First-principles data

compound, symmetry, case, theory, remark, highest Γ-point phonon frequency [cm⁻¹], experiment
Be2Cd3SSe4, I-4m2, -, GGA-PBEsol, without LO-TO splitting, 502, -
Al1 Nb1 O6 Sr2, C2/m, -, SevenNet-0 (machine-learned potential), without LO-TO splitting, 816, -
Co1 Pt1 W2, Pmmm, -, GGA-PBEsol, without LO-TO splitting, 237, -
C₂H₃N, P2₁/c, -, PET-OMAD-S+D3(BJ) (machine-learned potential), without LO-TO splitting, 3020, "highest zone-centre phonon 3000 cm⁻¹ (81 K, infrared transmission)"
Sb2 Sn1 Sr2, Cmc2₁, -, GGA-PBEsol, without LO-TO splitting, 155, -
CsAlTe2, C2/c, -, GGA-PBEsol, without LO-TO splitting, 355, -
C10H14FeN4O12, P-1, at 4 GPa, rVV10, without LO-TO splitting, 3447, -
Al4 As3 Bi3 In2, P3m1, -, GGA-PBEsol, without LO-TO splitting, 343, -
CaLaCo4As4, P4/mmm, -, SevenNet-0 (machine-learned potential), without LO-TO splitting, 281, -
Cd2 Sr1 Te4 Y1, P2/m, -, GGA-PBEsol, without LO-TO splitting, 162, -
Al1 Ga1 N5 Sc1 Y2, Cm, -, GGA-PBEsol, without LO-TO splitting, 668, -
Fe3Au2, P4/mmm, -, MACE-MPA-0 (machine-learned potential), without LO-TO splitting, 211, -
O4 Ti1 Zr1, P4̄2₁m, uniaxially strained by +2% along [001], GGA-PBEsol, without LO-TO splitting, 781, "unstrained O4 Ti1 Zr1 (zirconium titanate, Zr/Ti disordered, Pbcn): highest zone-centre phonon 790 cm⁻¹ (powder, Raman spectroscopy)"
Al1 As5 Ga4, I4̄, +0.5% isotropic strain within the (001) plane, GFN1-xTB (tight binding), without LO-TO splitting, 314, -
Cu5 Ni1 Pd3, Imm2, -, EAM (force field), without LO-TO splitting, 223, -
Bi1 I1 Zn2, P4/mmm, -, PET-OMat-S (machine-learned potential), without LO-TO splitting, 104, -
Li2 O4 U1, Cmmm, -, HSE06 hybrid DFT, without LO-TO splitting, 776, -
Sb1 Sc1 V1, I4/mmm, -, HSE06 hybrid DFT, without LO-TO splitting, 282, -
Fe2 Ru1 V1, P4/mmm, -, GGA-PBEsol, without LO-TO splitting, 294, -
Al9 Ni1 Ru2 Ta4, P4mm, -, GGA-PBEsol, without LO-TO splitting, 383, -
Nb1 O8 Rb3, I4̄2m, -, GGA-PBEsol, without LO-TO splitting, 911, "highest zone-centre phonon 838 cm⁻¹ (powder, Raman)"
Bi2 P1 Sc4 Se1, P4/mmm, -, GGA-PBEsol, without LO-TO splitting, 270, -
Mo3 Nb3 W2, Immm, -, PET-OMat-S (machine-learned potential), without LO-TO splitting, 260, -
F6 Mn1 Tl2, P3̄m1, -, CHGNet 0.3.0 (machine-learned potential), without LO-TO splitting, 608, -
Fe3 Ni8 Ru1, C2/m, -, MACE-MPA-0 (machine-learned potential), without LO-TO splitting, 271, -
Mg1 Si2 Sr1 Zn1, P4₂/mmc, -, PET-OMat-S (machine-learned potential), without LO-TO splitting, 380, -
Ti4W5, P-3m1, -, EAM (force field), without LO-TO splitting, 298, -
Ru1 V4 W1, P4/mmm, -, MACE-MPA-0 (machine-learned potential), without LO-TO splitting, 331, -
Ga4 Sn1 Sr2 Zn3, P4̄m2, -, PET-MAD-S 1.6 (machine-learned potential), without LO-TO splitting, 211, -
Ga1 In3 P4, Amm2, -, PET-OMat-S (machine-learned potential), without LO-TO splitting, 324, -
Al2 Co4 Cr1 Ru1, R3̄m, -, SevenNet-0 (machine-learned potential), without LO-TO splitting, 325, -
C3H6Cl6Si3, P-1, at 0.5 GPa, HSE06+D3(BJ), without LO-TO splitting, 3142, -